- MoIn4S2 in P3m1: r2SCAN+rVV10 average volume per atom 22.6 Å3/atom
- Sr2MgSi in P4/nmm: r2SCAN average volume per atom 33.5 Å3/atom
- Li2Sn2S3 in R-3m: HSE06 average volume per atom 21.0 Å3/atom
- OsPdAs4 in Pc: r2SCAN+rVV10 average volume per atom 17.9 Å3/atom
- RbCu4PoS2 in P4/mmm: r2SCAN average volume per atom 20.1 Å3/atom
- Ba4CaO5 in I4: r2SCAN+rVV10 average volume per atom 19.6 Å3/atom
- B2 ScAl in Pm-3m: r2SCAN average volume per atom 19.2 Å3/atom
- Li2TlYO4 in I-4m2: r2SCAN average volume per atom 12.0 Å3/atom
- Mg2Pd in P-62m: r2SCAN average volume per atom 17.9 Å3/atom
- Mg2Mo3O8 in P63mc: r2SCAN average volume per atom 10.9 Å3/atom; vs experiment: volume 10.93 Å³/atom (293 K, diffraction)
- L12 TiRh3: r2SCAN average volume per atom 14.0 Å3/atom; vs experiment: volume 13.96 Å³/atom (diffraction)
- Li2PdF4 in P-1: vdW-DF-cx average volume per atom 13.2 Å3/atom